First-principles data

With LC-ωPBE, we obtain for CaMnSi2O6 (R-3) a largest atomic spin magnetic moment of 4.494 Bohr magnetons. Calculations on Cu1 O4 Sc2 (P4/ncc) with HSE06 (remark: not the ground state) yield a largest atomic spin magnetic moment of 0.671 Bohr magnetons. With HSE06, we obtain for Sr2ScRuO6 (Fm-3m) (on the lattice of Ba2ScRuO6) a largest atomic spin magnetic moment of 1.862 Bohr magnetons. As measured, unstrained Sr2ScRuO6 (P21/c) has an ordered moment of 1.97 μB (for Ru, 3 K, neutron powder diffraction). With SCAN+rVV10, we obtain for Co1 Cu2 Ge1 Se4 (I-42m) (cell parameters taken from Cu$_2$CoSnSe$_4$) a largest atomic spin magnetic moment of 2.246 Bohr magnetons. With WC, we obtain for L21 MnFe$_2$Ga (remark: not the ground state; doubtful: the result may owe much to the strain of another method's geometry) a largest atomic spin magnetic moment of 1.912 Bohr magnetons. With LDA, we obtain for Al1 Co1 Hf1 Ir1 (F-43m) (remark: doubtful: the smearing may have much effect on the result) a largest atomic spin magnetic moment of 0.482 Bohr magnetons. Calculations on SrRuTeO6 (P312) (-0.8% uniaxial strain along [0001]) with HSE06 yield a largest atomic spin magnetic moment of 1.338 Bohr magnetons, an E(ε) − E(0) of 0.269 meV per atom and a uniaxial stress σ (positive in tension) of -0.759 GPa. With r2SCAN, we obtain for K1 S2 Tb1 (R-3m) a largest atomic spin magnetic moment of 5.944 Bohr magnetons. With rev-vdW-DF2+U, we obtain for CaNi4O8 (R-3m) a largest atomic spin magnetic moment of 1.729 Bohr magnetons. With MS-B86bl, we obtain for VGaO3 (R-3) (on the lattice of VAlO3) a largest atomic spin magnetic moment of 1.833 Bohr magnetons. With HSE06, we obtain for Ag1 Cu1 F6 (P312) (shear strain of +3.6% between the [11-20] and [1-100] directions) a largest atomic spin magnetic moment of 1.250 Bohr magnetons, an E(ε) − E(0) of 1.520 meV per atom and a shear stress of 1.181 GPa. Calculations on CrSnO4 (Cmmm) with PBEsol yield a largest atomic spin magnetic moment of 1.818 Bohr magnetons. With HSE06, we obtain for Ba1 Cu3 O4 (Cmmm) (under biaxial strain of +1% in the (010) plane) (remark: doubtful) a largest atomic spin magnetic moment of 0.647 Bohr magnetons. With r2SCAN, we obtain for F6 Rh1 Zn1 (R-3) (under biaxial strain of +2.4% in the (0001) plane) a largest atomic spin magnetic moment of 0.642 Bohr magnetons, an E(ε) − E(0) of 1.703 meV per atom and a mean in-plane stress (negative in compression) of 0.884 GPa. With PBE0, we obtain for C2 Co1 N2 S2 (C2/m) (2 GPa) (remark: doubtful: the run may have ended in a false, metastable or unconverged electronic or spin state) a largest atomic spin magnetic moment of 0.908 Bohr magnetons. In the lab, C2 Co1 N2 S2 (C2/m) at ambient pressure shows an ordered moment of 3.02 μB (for Co, 1.5 K, neutron powder diffraction). With DD-RSH-CAM, we obtain for Cd3 Mn1 Se4 (P-42m) a largest atomic spin magnetic moment of 4.594 Bohr magnetons. With HSEsol, we obtain for Cs2KCuF6 (Fm-3m) a largest atomic spin magnetic moment of 1.298 Bohr magnetons. Calculations on CsLiMnTe2 (I-4m2) (+1.6% biaxial strain in the (001) plane, other dimensions held) with HSE06 (remark: not the ground state) yield a largest atomic spin magnetic moment of 4.663 Bohr magnetons, an E(ε) − E(0) of 2.578 meV per atom and a mean in-plane stress (negative in compression) of 0.746 GPa. Calculations on Ba2MnTeO6 (Fm-3m) (+0.75% biaxial strain in the (001) plane) with HSE06 (remark: not the ground state) yield a largest atomic spin magnetic moment of 4.421 Bohr magnetons, an E(ε) − E(0) of 0.909 meV per atom and a mean in-plane stress (negative in compression) of 1.396 GPa. In experiments on unstrained Ba2MnTeO6 (Fm-3m), the ordered moment is 4.34 μB (for Mn, 2.1 K, neutron powder diffraction). With HSE06, we obtain for Cd1 Hg2 Mn1 S4 (Cm) (remark: not the ground state) a largest atomic spin magnetic moment of 4.496 Bohr magnetons. With TPSSh, we obtain for F3 Ga1 V1 (Pm-3m) a largest atomic spin magnetic moment of 2.650 Bohr magnetons. With r2SCAN, we obtain for Cd1 Mn1 Te2 (Pmm2) (cell parameters taken from CdZnTe$_2$) a largest atomic spin magnetic moment of 4.554 Bohr magnetons. With SOGGA11-X, we obtain for MnHgCl2 (C2/m) (+2.4% biaxial strain in the (010) plane) a largest atomic spin magnetic moment of 4.578 Bohr magnetons. With PBEsol+SOC, we obtain for Fe1 K1 Lu2 O6 (R-3) a largest atomic spin magnetic moment of 2.300 Bohr magnetons and a largest magnitude of the atomic orbital moment μ$_L$ of 0.012 Bohr magnetons. With B3PW91, we obtain for LaMnSbO6 (P312) a largest atomic spin magnetic moment of 2.887 Bohr magnetons. Calculations on TmBi2O4Br (P4/mmm) (+0.75% biaxial strain in the (001) plane) with PBEsol+U yield a largest atomic spin magnetic moment of 1.953 Bohr magnetons and a mean in-plane stress (negative in compression) of 1.751 GPa. Calculations on Cs3 Cu1 F6 (P-1) (4 GPa) with LDA+U yield a largest atomic spin magnetic moment of 1.094 Bohr magnetons. Calculations on VClBr3 (Pmn21) with sX-LDA yield a largest atomic spin magnetic moment of 1.349 Bohr magnetons. With HSE06, we obtain for Cr2 Mn1 Se4 (P-1) (under biaxial strain of -3% in the (001) plane, other dimensions fixed) a largest atomic spin magnetic moment of 4.292 Bohr magnetons. With r2SCAN, we obtain for NiSnF6 (R-3) (at 5 GPa) a largest atomic spin magnetic moment of 1.762 Bohr magnetons. With HSE06+D3(BJ), we obtain for CuSnO$_3$ (copper stannate) (Pmma) a largest atomic spin magnetic moment of 0.789 Bohr magnetons. Calculations on Au1 F6 Ru1 (R-3) with vdW-DF-C09 (remark: not the ground state) yield a largest atomic spin magnetic moment of 1.784 Bohr magnetons.